{"formula": "calcium carbide-I", "sg": "I4/mmm", "xc": "DFT-r2SCAN", "V/N [A^3/atom]": 16.0, "experimental value": "CaC2 (P-1): volume = 16.32 Å³/atom (diffraction)"}
{"formula": "rock-salt cesium fluoride", "sg": "Fm-3m", "xc": "DFT-r2SCAN", "V/N [A^3/atom]": 27.4, "experimental value": "volume = 27.11 Å³/atom (diffraction)"}
{"formula": "RbIn", "sg": "Fd-3m", "xc": "DFT-PBEsol", "avg. Fermi velocity vF [10⁵ m/s]": 4.201, "VRH shear modulus G [GPa]": 8.20, "VRH Young's modulus [GPa]": 21.03, "elastic constant C11 [GPa]": 30.33, "elastic constant C12 [GPa]": 9.01, "elastic constant C44 [GPa]": 6.87}
{"formula": "HfPtSi", "sg": "F-43m", "xc": "rSCAN", "elastic constant C44 [GPa]": 90.41, "ν_VRH": 0.315, "longitudinal wave speed cL in a polycrystal [km/s]": 4.791, "speed of sound (shear waves, polycrystal) [km/s]": 2.489, "elastic-constant Debye temperature TD [K]": 313.1}
{"formula": "CaZn2As2", "sg": "P-3m1", "xc": "DFT-PBEsol", "VRH shear modulus G [GPa]": 36.14, "VRH Young's modulus [GPa]": 91.30, "elastic constant C11 [GPa]": 133.4, "elastic constant C12 [GPa]": 38.94, "elastic constant C13 [GPa]": 31.39}
{"formula": "NiSi2", "sg": "Fm-3m", "case": "at 10 GPa", "xc": "DFT (LDA)", "calculated band gap [eV]": 0.00}
{"formula": "Ca2PI", "sg": "R-3m", "xc": "DFT-PBEsol", "V/N [A^3/atom]": 28.5, "experimental value": "volume = 29.75 Å³/atom (diffraction)"}
{"formula": "W3Ta", "sg": "P4_2/mmc", "xc": "EAM (force field)", "V/N [A^3/atom]": 17.1}